- Na2SnBrI3 (I4mm), pressure: 1.5 GPa: GLLB-SC computed smallest valence-to-conduction band gap at the same k-point 1.114 eV
- YScO4 (Cm): HSE06 computed smallest valence-to-conduction band gap at the same k-point 5.599 eV
- Cs2La2TeSe3 (P3m1), +2% biaxial strain in the (11-20) plane: GW (G₀W₀@HSE06) computed smallest valence-to-conduction band gap at the same k-point 3.295 eV
- PbHg3SeTe3 (Pmm2), at the lattice parameters of PbCd3SeTe3: HSE06 computed smallest valence-to-conduction band gap at the same k-point 1.379 eV
- rubidium yttrium selenide RbYSe2 (R-3m): r²SCAN computed smallest valence-to-conduction band gap at the same k-point 3.123 eV
- C3H12GaN (R3m), pressure: 6 GPa: rev-vdW-DF2 computed smallest valence-to-conduction band gap at the same k-point 5.461 eV
- C13H6F3I2N (P2_12_12_1): r²SCAN computed smallest valence-to-conduction band gap at the same k-point 2.629 eV
- In4Ga2AlAs7 (C2), +1.6% biaxial strain in the (001) plane, other dimensions held: HSE06 computed smallest valence-to-conduction band gap at the same k-point 0.656 eV, strain energy per atom 6.042 meV/atom, average in-plane normal stress (+ tensile, − compressive) 2.244 GPa
- hafnium tin sulfide HfSnS4 (P2/m): HSE06 computed smallest valence-to-conduction band gap at the same k-point 1.628 eV
- Cu2CdGeTe4 (I-4), at the lattice parameters of Cu2ZnGeTe4: HSE06 computed smallest valence-to-conduction band gap at the same k-point 0.693 eV
- cesium yttrium scandium selenide Cs2YScSe4 (P-3m1): HSE06 computed smallest valence-to-conduction band gap at the same k-point 3.236 eV
- tin platinum sulfide SnPtS4 (P-4m2): GW (G₀W₀@PBEsol) computed smallest valence-to-conduction band gap at the same k-point 2.281 eV
- LiO2Br (P4_2/ncm), biaxially strained by +1.2% in the (001) plane: HSE06+D3 computed smallest valence-to-conduction band gap at the same k-point 3.245 eV
- rock salt rubidium fluoride (Fm-3m), uniaxially strained by -2% along [110]: GW (G₀W₀@PBEsol) computed smallest valence-to-conduction band gap at the same k-point 9.206 eV; vs expt.: unstrained RbF (rock salt, Fm-3m): band gap = 10.3 eV (mostly low-temperature values)
- C22H10Cl4N2 (P-1): GW (G₀W₀@r²SCAN) computed smallest valence-to-conduction band gap at the same k-point 3.385 eV
- tin disulfide (R-3m): B1WC computed smallest valence-to-conduction band gap at the same k-point 2.413 eV; vs expt.: SnS2 (P-3m1): smallest direct gap = 2.88 eV (optical measurement)
- Al5InP2As4 (P3m1), uniaxially strained by +2% along [1-100]: vdW-DF-C09 computed smallest valence-to-conduction band gap at the same k-point 1.235 eV
- LaCuOSe (P4/nmm): DD-r²SCANH computed smallest valence-to-conduction band gap at the same k-point 2.913 eV; vs expt.: band gap = 2.8 eV (direct)
- lutetium sulfide (R-3m), +2% (0001) biaxial strain, out-of-plane dimension fixed: vdW-DF-C09 computed smallest valence-to-conduction band gap at the same k-point 2.587 eV
- potassium aluminum gallium sulfide K2AlGaS4 (C2), at the lattice parameters of Rb2AlGaS4: HSE06 computed smallest valence-to-conduction band gap at the same k-point 4.120 eV
- Ag3PSe4 (Pmn21), +3% biaxial strain in the (001) plane, other dimensions held: r²SCAN computed smallest valence-to-conduction band gap at the same k-point 0.863 eV
- HgCd3SeTe3 (Cm): HISS computed smallest valence-to-conduction band gap at the same k-point 1.189 eV
- cadmium tin zinc oxide CdSn2ZnO4 (Imm2), at the lattice parameters of MgSn2ZnO4: HSE06+D3 computed smallest valence-to-conduction band gap at the same k-point 1.485 eV
- hafnium zirconium sulfide HfZr2S6 (P-31m), at the lattice parameters of HfTi2S6: MN15-L computed smallest valence-to-conduction band gap at the same k-point 1.677 eV